EAM (force field) run on CoAu5 (C2/m) finished: incompressibility = 174 GPa
r2SCAN-L run on C₆H₉N₃S₂ (P2₁, No. 4), +1.2% biaxial strain parallel to (001) (remark: doubtful) finished: mh* (harmonic average over directions) = 8.361 m₀
HSE06 hybrid DFT run on F₆MgMn (P312, No. 149) finished: calculated VBM–CBM gap = 4.97 eV
DD-r2SCANH run on C₆Cl₂N₂S₄ (P2₁/c, No. 14) finished: calculated VBM–CBM gap = 1.75 eV
HSE06 hybrid DFT run on AsCa₄ClSe₂ (I4/mmm, No. 139) finished: calculated minimum direct energy gap = 2.341 eV, isotropic shear modulus μ (Hill approximation) = 30.57 GPa, E_VRH = 74.55 GPa, elastic constant C11 = 108.1 GPa, elastic constant C12 = 19.59 GPa, elastic constant C13 = 18.88 GPa
HSE06 hybrid DFT run on CoMg₂Sn (P6₃/mmc, No. 194), -0.5% biaxial strain parallel to (0001) finished: density of electronic states g(E) within roughly 0.2 eV on either side of the Fermi level = 0.326 states/eV per atom
r2SCAN-L run on germanium disulphide (Pa3̄, No. 205) (remark: doubtful: it includes the strain energy of another functional's geometry) finished: formation enthalpy = 0.05 eV atom⁻¹; vs observed: GeS2 (P21/c): formation enthalpy = -125 kJ/mol (at 298 K, by fluorine bomb calorimetry)
SOGGA run on MgSn5Se6 (C2/m), +1.8% shear strain between [100] and [010] finished: total energy per atom referenced to zero strain = 0.783 meV per atom, stress in shear = 0.555 GPa
HSE06 hybrid DFT run on Ge₄S₃SnTe₂ (R3m, No. 160) finished: calculated minimum direct energy gap = 0.895 eV
PBEsol+SOC run on Cu₂Ni (Cmmm, No. 65), with the lattice vectors of NiAu₂ finished: density of electronic states g(E) within roughly 0.2 eV on either side of the Fermi level = 1.187 states/eV per atom
r2SCAN meta-GGA run on P₂Ru₂Ta (P3̄m1, No. 164) finished: formation enthalpy = -0.63 eV atom⁻¹
HSEsol run on Lu₅Ni₂Ru₄Y (I4/mmm, No. 139) finished: density of electronic states g(E) within roughly 0.4 eV on either side of the Fermi level = 0.347 states/eV per atom
SevenNet-l3i5 (machine-learned potential) run on AlCu₂InO₄ (R3̄m, No. 166) finished: incompressibility = 146 GPa
MS2 run on AgAl₂CuS₃Te (Cm, No. 8) (remark: doubtful: it includes the strain energy of another functional's geometry) finished: formation enthalpy = -0.65 eV atom⁻¹
DFT (PBEsol) run on Ag₂Al₂CoCuTi₂ (P4̄m2, No. 115) finished: lowest zone-centre optic mode frequency (negative when imaginary) = 46.74 cm^-1
DFT-LDA run on C₄H₁₂Br₄FeP (F4̄3m, No. 216), +2% (001) biaxial strain, out-of-plane dimension fixed finished: net spin moment = 0.23 μB/atom
HSE06+D3(BJ) run on Pt3PdSe8 (R-3m) finished: calculated VBM–CBM gap = 0.00 eV
r2SCAN+rVV10 run on CMoO₂Sr (P4/mmm, No. 123) (remark: doubtful) finished: density of electronic states g(E) within roughly 0.2 eV on either side of the Fermi level = 0.406 states/eV per atom
DFT (PBEsol) run on TiMnRh2 (P4/mmm) (remark: not the ground state; without LO-TO splitting) finished: highest-frequency Γ mode without LO–TO splitting = 265 cm^-1
DFT (PBEsol) run on Co₄Fe₃Ni (P4̄m2, No. 115), under 12 GPa pressure (remark: doubtful) finished: E_MAE (easy axis > 0) = -0.015 meV per atom, uniaxial magnetocrystalline anisotropy constant Ku (positive for easy axis) = -0.238 MJ/m³
r2SCAN meta-GGA run on LuMn₆Se₈ (Fm3̄m, No. 225), uniaxial ε_[111] = +2%, ε⊥ = 0 (remark: not the ground state) finished: density of electronic states g(E) within roughly 0.4 eV on either side of the Fermi level = 0.211 states/eV per atom, degree of spin polarisation around EF = 54.23 %, highest spin magnetic moment among all atomic sites = 4.494 Bohr magnetons, total energy per atom referenced to zero strain = 2.037 meV per atom, uniaxial normal stress (compression negative) = 1.059 GPa
r2SCAN meta-GGA run on 36H-carborundum, -2.25% biaxial strain parallel to (0001) finished: calculated VBM–CBM gap = 2.08 eV; vs observed: unstrained SiC (hexagonal, P63mc): band gap = 3.26 eV
DFT (PBEsol) run on Rb2MnCl4 (I4/mmm) finished: a-axis length = 4.990 Å, unit-cell parameter c = 15.99 Å, mass density = 3.067 g cm⁻³, mean NN distance = 2.707 Å; vs observed: a = 5.051 Å (K2NiF4 type, X-ray powder diffraction), density = 2.97 g/cm³ (K2NiF4 type, immersion)
r2SCAN+D3(BJ) run on Pt₅Se₆Te₄ (P3̄m1, No. 164) finished: density of electronic states g(E) within roughly 0.4 eV on either side of the Fermi level = 0.333 states/eV per atom
MACE-MPA-0 (machine-learned potential) run on CoFe₃Ni₇Pt (Pmmm, No. 47), +1% biaxial strain parallel to (001) finished: volume per atom = 11.8 Å³ per atom
rev-vdW-DF2 run on FeS₆V₂ (C2/m, No. 12), uniaxial ε_[010] = +2%, ε⊥ = 0 finished: calculated VBM–CBM gap = 0.00 eV
HSE06 hybrid DFT run on HfPdSb (P-62m), +1% biaxial strain in the (0001) plane, other dimensions held finished: calculated VBM–CBM gap = 0.00 eV
r2SCAN meta-GGA run on Bi2CN2O2 (P-3m1), -2.4% biaxial strain in the (10-10) plane finished: volume per atom = 15.3 Å³ per atom
r2SCAN meta-GGA run on CaPbSr (Pnma, No. 62), sheared by +3.6% between the [010] and [001] axes finished: mh* (harmonic average over directions) = 0.264 m₀, total energy per atom referenced to zero strain = 3.480 meV per atom, stress in shear = 0.865 GPa
DFT (PBEsol) run on CdHgPb₂Se₄ (P3m1, No. 156) finished: average electron effective mass = 0.12 m₀
CHGNet 0.3.0 (machine-learned potential) run on MnO₆RuSr₂ (P4/mbm, No. 127) finished: volume per atom = 12.4 Å³ per atom
rSCAN run on germanium(IV) oxide (Fm3̄m, No. 225) finished: density of electronic states g(E) within roughly 0.2 eV on either side of the Fermi level = 0.017 states/eV per atom